Simulation summary

crystal  symmetry  system  theory  remark  result  experiment
In3NPAs  P3m1  +1.5% uniaxial strain along [0001]  PBE+D3(BJ)  -  density of states within about 0.2 eV of the Fermi level 0.127 states/eV per atom; energy relative to the unstrained cell 1.808 meV/atom; uniaxial stress, positive in tension 1.633 GPa  -
WMoP2Br2  P-6m2, no. 187  -  PBE+D3(BJ)  -  density of states within about 0.2 eV of the Fermi level 0.918 states/eV per atom  -
manganese germanide Mn3Ge  P63/mmc, no. 194  (10-10) in-plane biaxial strain of +3.6%  PBE  -  density of states within about 0.2 eV of the Fermi level 0.809 states/eV per atom; spin polarisation near the Fermi level 7.45 %; largest spin moment on one atom 1.837 μB; energy relative to the unstrained cell 21.05 meV/atom; mean in-plane stress, positive in tension 8.780 GPa  unstrained Mn3Ge (hexagonal, P63/mmc): ordered moment = 2 μB (for Mn, neutron diffraction)
CuSbF4  Cmmm, no. 65  -  PBEsol  doubtful  density of states within about 0.2 eV of the Fermi level 0.371 states/eV per atom  -
silver zinc silicide AgZnSi  P-6m2, no. 187  -  optB88-vdW  -  density of states within about 0.2 eV of the Fermi level 0.232 states/eV per atom  -
NbAlAs2Cl2  P2/m, no. 10  at a pressure of 8 GPa  LDA (VWN)  -  density of states within about 0.2 eV of the Fermi level 0.460 states/eV per atom  -
intermetallic Ti2IrCu  P21/m, no. 11  constrained to the Ti2CoCu lattice  LDA  -  density of states within about 0.2 eV of the Fermi level 0.791 states/eV per atom  -
Na2NiGeO4  P-3m1  -  PBEsol  -  density of states within about 0.2 eV of the Fermi level 0.529 states/eV per atom; spin polarisation near the Fermi level 27.99 %; largest spin moment on one atom 0.604 μB  -
iridium platinum palladium silicide Ir2PtPdSi4  Pm, no. 6  -  LDA  -  density of states within about 0.2 eV of the Fermi level 0.153 states/eV per atom  -
Pb2SiC  Cm  -  TPSS  -  density of states within about 0.2 eV of the Fermi level 0.372 states/eV per atom  -
intermetallic ScFe2  Fd-3m, no. 227  -  PBEsol  -  density of states within about 0.2 eV of the Fermi level 0.724 states/eV per atom; spin polarisation near the Fermi level 15.81 %; largest spin moment on one atom 1.534 μB  -
Sn4ZnTe5  I4/mmm  -  BLYP  -  density of states within about 0.2 eV of the Fermi level 0.095 states/eV per atom  -
intermetallic PdBi  Fm-3m, no. 225  -  PBE  -  density of states within about 0.2 eV of the Fermi level 0.504 states/eV per atom; mean Fermi velocity 10.69 10⁵ m/s  -
intermetallic MnNi2In  Fm-3m, no. 225  -  PW91  -  density of states within about 0.2 eV of the Fermi level 0.684 states/eV per atom; mean Fermi velocity 4.685 10⁵ m/s; spin polarisation near the Fermi level -34.18 %; largest spin moment on one atom 3.462 μB  ordered moment = 3.7 μB (for Mn, 15 K, XMCD)
CdSnSbBi  R3m, no. 160  -  PW91  -  density of states within about 0.2 eV of the Fermi level 0.189 states/eV per atom; mean Fermi velocity 4.472 10⁵ m/s  -
tantalum niobium carbide TaNbC  P3m1, no. 156  -  PBEsol  -  density of states within about 0.2 eV of the Fermi level 0.304 states/eV per atom; mean Fermi velocity 3.191 10⁵ m/s  -
intermetallic IrCu2Sn  R3m, no. 160  at a pressure of 2.5 GPa  PBEsol  -  density of states within about 0.2 eV of the Fermi level 0.266 states/eV per atom  -
FeCuOS  P4/nmm, no. 129  -  rev-vdW-DF2  -  density of states within about 0.2 eV of the Fermi level 1.117 states/eV per atom; spin polarisation near the Fermi level -9.47 %; largest spin moment on one atom 3.351 μB  -
bismuth ruthenium oxide BiRuO3  R3c, no. 161  [0001]–[1-100] shear strain: +4.5%  PBEsol  -  density of states within about 0.2 eV of the Fermi level 0.626 states/eV per atom; energy relative to the unstrained cell 6.561 meV/atom; shear stress 3.966 GPa  -
vanadium tungsten nitride VWN2  R-3m, no. 166  -  WC  doubtful  density of states within about 0.2 eV of the Fermi level 0.795 states/eV per atom; mean Fermi velocity 4.393 10⁵ m/s  -
intermetallic Mn3Co  P4/mmm, no. 123  (001) in-plane biaxial strain of +3%  PBE  doubtful  density of states within about 0.2 eV of the Fermi level 0.953 states/eV per atom; mean Fermi velocity 2.163 10⁵ m/s; spin polarisation near the Fermi level 55.95 %; largest spin moment on one atom 2.896 μB; energy relative to the unstrained cell 16.14 meV/atom; mean in-plane stress, positive in tension 7.243 GPa  -
In2PSb  R3m, no. 160  +0.75% uniaxial deformation along [0001]  r2SCAN  -  density of states within about 0.2 eV of the Fermi level 0.026 states/eV per atom  -
rock-salt TiC  Fm-3m  -  AM05  -  density of states within about 0.2 eV of the Fermi level 0.152 states/eV per atom; mean Fermi velocity 5.525 10⁵ m/s; shear modulus (Hill average) 189.8 GPa; Young's modulus (Hill average) 461.4 GPa; elastic constant C11 564.8 GPa; elastic constant C12 123.2 GPa  shear modulus = 186 GPa (face centered cubic), Young's modulus = 448 GPa (bulk value), C11 = 513 GPa (single crystal, 298 K), C12 = 110 GPa (single crystal)
SbGa2P2As  Imm2, no. 44  (100) in-plane biaxial strain of -3%  MS2  -  density of states within about 0.2 eV of the Fermi level 0.154 states/eV per atom  -
B2 CuY  -  -  BLYP  -  density of states within about 0.2 eV of the Fermi level 0.608 states/eV per atom; mean Fermi velocity 5.709 10⁵ m/s  -
tin germanide SnGe3  P3m1, no. 156  +1.6% (0001) biaxial strain, out-of-plane dimension fixed  PBEsol+SOC  -  density of states within about 0.2 eV of the Fermi level 0.095 states/eV per atom; energy relative to the unstrained cell 5.771 meV/atom; mean in-plane stress, positive in tension 2.169 GPa  -
intermetallic RuNiAl2  Cmmm, no. 65  uniaxial [100] strain of +3%, laterally clamped  r2SCAN  -  density of states within about 0.2 eV of the Fermi level 0.228 states/eV per atom  -
intermetallic Mn4HgPb  P-6m2, no. 187  +2.4% (10-10) biaxial strain, out-of-plane dimension fixed  WC  -  density of states within about 0.2 eV of the Fermi level 0.903 states/eV per atom; spin polarisation near the Fermi level 14.61 %; largest spin moment on one atom 3.517 μB  -
tungsten mononitride  P63/mmc, no. 194  (0001) in-plane biaxial strain of +3%  PBE  -  density of states within about 0.2 eV of the Fermi level 0.352 states/eV per atom; energy relative to the unstrained cell 38.97 meV/atom; mean in-plane stress, positive in tension 19.72 GPa  -
intermetallic PdAu2CdZn4  R-3m, no. 166  -  r2SCAN+rVV10  -  density of states within about 0.2 eV of the Fermi level 0.250 states/eV per atom  -
Ti3Hf2CN4  R3m, no. 160  -3% (0001) biaxial strain, out-of-plane dimension fixed  PBE  -  density of states within about 0.2 eV of the Fermi level 0.339 states/eV per atom; energy relative to the unstrained cell 39.56 meV/atom; mean in-plane stress, positive in tension -21.06 GPa  -
AgAu2Sn  Pmm2  on the lattice of AgCu2Sn  LDA  -  density of states within about 0.2 eV of the Fermi level 0.244 states/eV per atom  -